Task: estimate the PET-MAD-S 1.6 (machine-learned potential) result for the (110) surface of HfZrN2 in P4/mmm (6.8 Å film).
Answer: specific surface energy 1.44 J/m^2

Q: What does DFT (PBEsol) give for a (111) slab of auricupride (AuCu3) (8.6 Å thick)?
A: The vacuum work function is 5.03 eV.

Q: What does DFT (PBEsol) give for Si-site Ga (site 3 of 3) in orthorhombic BaSi2 (barium silicide) in Pnma (1 out of 16) (remark: doubtful)?
A: The total spin moment ms of the cell is 0.220 Bohr magnetons and the largest local magnetic moment (spin contribution) is 0.020 Bohr magnetons.

Task: estimate the DFT (PBE) result for the (100) surface of Ga2AlAsSb2 in Imm2 (4.3 Å film).
Answer: computed E_gap 0.81 eV

Q: What does DFT (PBEsol) give for Fe in Fm-3m (remark: doubtful)?
A: The average volume per atom is 9.9 Å^3/atom.
Experiment gives it a volume of 11.58 Å³/atom (diffraction).

Task: estimate the PW91 result for a slab model of the (001) surface of TiSi2 (titanium silicide) (thickness ≈ 9 Å, Zr substituted for the outermost Ti).
Answer: mean density of states in a window of roughly ±0.2 eV centred on EF 0.620 states/eV per atom

Task: estimate the PET-OMat-S (machine-learned potential) result for a (10-10) slab of hexagonal TiSe (titanium selenide) in P6_3/mmc (5.8 Å thick).
Answer: specific surface energy 0.44 J/m^2

Task: estimate the DFT (PBE) result for trigonal K3SO2 in P3 (remark: doubtful: the cell and its end members may not have kept one structure).
Answer: mixing enthalpy with respect to P-62m KS and P-62m KO -37.80 meV/atom

Task: estimate the DFT (PBE) result for the (111) surface of Ta3Cu in Pm-3m (9.3 Å film).
Answer: mean density of states in a window of roughly ±0.2 eV centred on EF 1.224 states/eV per atom

Q: What does DFT (PBEsol) give for rhombohedral La4Hf3O12 (lanthanum hafnium oxide) in R-3?
A: The formation energy is -3.61 eV/atom.

Task: estimate the DFT-LDA result for 2H-CuGaO2(10-10) surface (12.7 Å thick).
Answer: avg. NN distance rNN 1.846 Å, film thickness measured between the outermost atomic centers 11.82 Å and minimum nearest-neighbour distance 1.806 Å

Task: estimate the DFT (PBEsol) result for monoclinic Mg3Cd3Zn6Se4S8 in Cm.
Answer: calculated density 4.237 g/cm3, avg. NN distance rNN 2.390 Å, unit cell dimension a 6.889 Å, b 11.94 Å, cell length c 13.10 Å and ∠(a, c) of the conventional cell 90.03 °

Task: estimate the PBE0 result for monoclinic Cd3SSe2 in Cm.
Answer: computed widest band gap in the vicinity of the Fermi level 2.515 eV and computed occupied-unoccupied gap 2.515 eV

Q: What does PBE+D3(BJ) give for orthorhombic Al3PN2(110) surface in Cmc2_1 (15.1 Å thick)?
A: The EA is 3.30 eV.

Q: What does DFT (PBEsol) give for trigonal NiCuAl3 intermetallic in P3m1?
A: The mean density of states in a window of roughly ±0.4 eV centred on EF is 0.212 states/eV per atom.

Q: What does RPBE+D3 give for rhombohedral Ga2AlInO6 (gallium aluminum indium oxide) in R3 (remark: doubtful: it includes the strain energy of another functional's geometry)?
A: The mixing enthalpy with respect to R3c GaAlO3 and R3c GaInO3 is 22.48 meV/atom.